Computed values

RPA predicts that RhPb intermetallic in P6/mmm, No. 191 (r2SCAN-optimized structure) has an atomization energy per atom of 4.45 eV/atom.
DFT (r2SCAN) predicts that Ba2TiGe2O8 in Cmm2, No. 35 has a heat of formation of -2.70 eV/atom.
DFT (LDA) gives Pb2(VO)3(SeO3)5 in Pnma, No. 62 a spin contribution to the V magnetic moment of 0.61 Bohr magnetons.
LAK gives AlB2-type ScB2 in P6/mmm a K0 of 200 GPa. Measurements on ScB2 (P6/mmm) find a bulk modulus of 196 GPa (powder, high-pressure X-ray diffraction).
RPBE gives barium bismuth indium sulfide (Ba2BiInS5) in Cmc21, No. 36 a calculated VBM–CBM gap of 1.58 eV. Experiment gives Ba2BiInS5 (Cmc21) an optical gap of 1.55 eV (powder, 298 K, diffuse reflectance).
LAK gives A15 V3Ga a sound velocity, longitudinal of 6.04 km s⁻¹, a transverse sound velocity of 3.51 km s⁻¹ and a Debye temperature of 472 K. When V3Ga (Pm-3n) is measured, the Debye temperature is 310 K (0 K, calorimetric, argon-quenched from 1250 °C).
r²SCAN0 predicts that half-Heusler ZrCoSb has a Debye temperature of 428 K. Experimentally, it has a Debye temperature of 392 K (polycrystal, from elastic constants, from speeds of sound).
vdW-DF-cx gives inverse spinel CoGa2O4 in Imma, No. 74 a heat of formation of -1.59 eV/atom.
r²SCAN0 predicts that Ba3Tb2P4S16 in Pbcn, No. 60 has a heat of formation of -1.46 eV/atom.
revPBE predicts that tephroite (Mn2SiO4) has a sound velocity, longitudinal of 6.20 km s⁻¹, a transverse sound velocity of 2.96 km s⁻¹ and a Debye temperature of 425 K. Measurements on it find a longitudinal speed of sound of 6.988 km/s (olivine, single crystal, 298 K, Hill average of single-crystal constants, resonance), a transverse speed of sound of 3.634 km/s (300 K, isotropic average, from elastic constants) and a Debye temperature of 533 K (single crystal, from elastic constants, mean sound speed from measured single-crystal elastic constants).
LDA+U gives rock-salt SmTe in Fm-3m (4f electrons in the valence) a c33 of 110 GPa, a c44 of 16.6 GPa and a c66 of 16.6 GPa.
DFT (LDA) predicts that potassium tungsten oxide (K2WO4) in C2/m, No. 12 has a lattice constant a of 12.054 angstrom, a unit-cell parameter b of 5.912 angstrom, a cell length c of 7.326 angstrom and a ∠(a, c) of 115.43 °. As measured, K2WO4 (C2/m) has a = 12.39, b = 6.105, c = 7.56 Å (crystal structure determination, on the paper's own axes).
BEEF-vdW gives manganese silicide (Mn3Si) in Fm-3m, No. 225 a lattice constant a of 5.662 angstrom. In experiments on it, a = 5.72 Å (cubic AlFe3-type, powder, 300 K, X-ray diffraction).
DFT (r2SCAN) gives B1 KCl a heat of formation of -2.23 eV/atom. In experiments on KCl (Fm-3m), the formation enthalpy is -436.75 kJ/mol (298.15 K).
HSE06+D3 predicts that Ca2InNbO6 in P21/c has a calculated VBM–CBM gap of 5.25 eV.
HSE06+D3 gives HfAu intermetallic in P4/nmm, No. 129 an atomic volume of 18.5 Å³ per atom.